Computed values

Compound; Symmetry; System; expt.; Theory; Remark; Result
zirconium monosulfide; P6̄2m; -; -; GGA-PBEsol; -; incompressibility 129 GPa
TlFeSe₂; C2/m; uniaxial [010] strain of -3%; -; r²SCAN; "not the ground state; doubtful"; "maximum distance from Tl to its first-shell neighbors 3.420 Å; mean lateral strain ε_lat 1.011 %"
Ta₇Ge; Pm3̄; at the lattice parameters of V₇Ge; -; GGA-PBEsol; -; "Poisson's ratio (Voigt–Reuss–Hill average) 0.352; polycrystalline longitudinal sound velocity 6.126 km s⁻¹; speed of sound (shear waves, polycrystal) 2.927 km s⁻¹; θ_D^el 416.4 K"
hcp cobalt; P6₃/mmc; uniaxial [11̄00] strain of -0.8%; unstrained Co (P63/mmc): volume 11.07 Å³/atom (diffraction); TM; -; volume 10.4 Å³ per atom
niobium monosulfide; P6̄m2; uniaxial [11̄00] strain of +1.5%; unstrained NbS (P-6m2): volume 15.55 Å³/atom (diffraction); SCAN+rVV10; -; volume 15.5 Å³ per atom
lapieite (CuNiSbS₃); -; +1% equibiaxial strain in (001); -; B3PW91; -; calculated smallest valence-to-conduction band gap at the same k-point 1.798 eV
Y₄AuAsSe₂; P2/m; -; -; SevenNet-l3i5 (machine-learned potential); -; volume 25.3 Å³ per atom
antifluorite rubidium monoxide; Fm3̄m; under 1.5 GPa; -; GW (G0W0 from HSE06); -; calculated energy band gap 3.46 eV
B20 manganese monosilicide; P2₁3; -; -; PBEsol+DMFT; -; "max. long-lived d moment (PM state) 0.795 Bohr magnetons; max. d-shell μ_inst 2.037 Bohr magnetons; quasiparticle mass enhancement factor m*/m_b 1.984"
scandium arsenide; P6₃/mmc; -; ScAs (Fm-3m): formation enthalpy -268 kJ/mol (298 K); PET-OMat-S (machine-learned potential); -; heat of formation -1.28 eV/atom
Pd₂TeSeS₂; P1; -; -; HSE; -; calculated smallest valence-to-conduction band gap at the same k-point 1.512 eV
C8H12O4; P-1; at 4 GPa; -; HSE06+D3(BJ); without LO-TO splitting; maximum zone-center phonon frequency (no LO-TO splitting) 3678 cm⁻¹
Pb₃SnMgTe₅; R3m; uniaxial [112̄0] strain of -2%; -; DFT-LDA; -; electron band mass 0.19 m0
CuVF₆; R3̄; -; -; r²SCAN; -; "Voigt–Reuss–Hill shear modulus 24.15 GPa; VRH Young's modulus 59.24 GPa; elastic modulus C11 59.40 GPa; elastic modulus C12 8.39 GPa; elastic modulus C13 30.72 GPa"
RbMgSb; P4/nmm; -; -; PET-OMAD-S (machine-learned potential); -; "elastic modulus C44 9.80 GPa; Poisson's ratio (Voigt–Reuss–Hill average) 0.246; polycrystalline longitudinal sound velocity 3.146 km s⁻¹; speed of sound (shear waves, polycrystal) 1.826 km s⁻¹; θ_D^el 188.0 K"
Ba₄CuAgSi₆; Fmm2; -; -; SevenNet-0 (machine-learned potential); -; "Voigt–Reuss–Hill shear modulus 18.78 GPa; VRH Young's modulus 49.82 GPa; Poisson's ratio (Voigt–Reuss–Hill average) 0.326; polycrystalline longitudinal sound velocity 3.938 km s⁻¹; speed of sound (shear waves, polycrystal) 2.001 km s⁻¹; θ_D^el 224.7 K"
C4Cl4S3; P-1; -; -; TASK; -; calculated energy band gap 2.31 eV
Li₄IrO₄; I4/m; -; -; GGA-PBEsol; "not the ground state; doubtful"; electron band mass 3.54 m0
CdSn₂O₂Cl₂; C2/m; -; -; HSE; -; calculated energy band gap 2.88 eV
HgGeO₃; R3̄c; -; -; HSE; -; calculated energy band gap 1.62 eV
Ca₂CrP₃; P1̄; -3% equibiaxial strain in (001); -; r2SCAN+rVV10; -; volume 19.3 Å³ per atom
CrV2MoN4; P-3m1; -1% biaxial strain in the (0001) plane; -; r²SCAN; -; calculated energy band gap 0.00 eV
Cr₃Ge; Pm3̄n; -; -; PBEsol+DMFT; -; "max. long-lived d moment (PM state) 0.198 Bohr magnetons; max. d-shell μ_inst 1.956 Bohr magnetons; quasiparticle mass enhancement factor m*/m_b 1.281"
Zn₈S₅Se₂Te; P3m1; +1.5% equibiaxial strain in (0001); -; Stillinger-Weber (force field); -; "strain-induced change in total energy 5.190 meV atom⁻¹; average in-plane normal stress (+ tensile, − compressive) 2.513 GPa"